Computed values

Formula; Symmetry; measured; Functional; Computed band gap [eV]
LiBrCl4; P-1; -; hybrid DFT (HSE06); 3.23
monoclinic Y4TiO4Se4; C2/m; band gap = 0.32 eV (polycrystal, transport gap); hybrid DFT (HSE06); 1.19